DFT (PBEsol) predicts that stannite ZnCu2GeS4 (under biaxial strain of -0.5% in the (001) plane) has a calculated min. direct gap of 0.417 eV. Measurements on unstrained ZnCu2GeS4 (stannite, I-42m) find a band gap of 2.25 eV (300 K, direct).

r2SCAN meta-GGA predicts that Au3Pd [P63/mmc] has a volume per atom of 16.9 Å³ per atom.

GW (G₀W₀@r2SCAN) predicts that KGeH3 [R3m] has a calculated min. direct gap of 3.356 eV.

PET-OMat-S (machine-learned potential) gives VZrCN [R3m] an enthalpy of formation of -1.00 eV atom⁻¹.

PET-OMAD-S (machine-learned potential) predicts that ZnHg2Cd2S5 [R3m] (under biaxial strain of +0.75% in the (0001) plane) has a strain energy per atom of 0.831 meV/atom and a mean biaxial stress (tension positive) of 0.728 GPa.

SevenNet-l3i5 (machine-learned potential) gives Cd2HgBeS4 [R3m] an enthalpy of formation of -0.51 eV atom⁻¹.

HSE06 hybrid DFT predicts that Heusler AlRu2Nb (uniaxial strain ∥ [001]: -1.6%) has a softest optical mode frequency at q = 0 (negative if unstable) of 212.9 cm⁻¹.

r2SCAN meta-GGA predicts that Ag3ZrF7 [Cm] has a volume per atom of 14.5 Å³ per atom.

r2SCAN meta-GGA predicts that chalcopyrite-type CuPN2 (uniaxial strain ∥ [001]: +1.6%) has an a-axis length of 4.433 Å, a length of lattice vector c of 7.794 Å, a theoretical density of 5.313 g/cc, a nearest-neighbor distance averaged over all atoms of 1.759 Å, a distance from nitrogen to the closest atom in its first coordination shell of 1.647 Å and a largest N–ligand distance in the first coordination shell of 1.647 Å. As measured, unstrained CuPN2 (I-42d) has a = 4.503, c = 7.616 Å (powder X-ray diffraction).

DFT-LDA predicts that RbO2Cl [Cmcm] ([001]–[100] shear strain: +1.8%) has a strain energy per atom of 0.197 meV/atom and a τ of 0.159 GPa.

r2SCAN meta-GGA predicts that NbAs2 [C2/m] (under biaxial strain of +1.5% in the (001) plane) has a volume per atom of 18.6 Å³ per atom. In experiments on unstrained NbAs2 (C2/m), the volume is 18.01 Å³/atom (295 K, diffraction).

r2SCAN meta-GGA gives Nb3Ta2TiN6 [P3m1] an a-axis length of 2.939 Å, a length of lattice vector c of 17.08 Å, a theoretical density of 10.04 g/cc and a nearest-neighbor distance averaged over all atoms of 2.207 Å.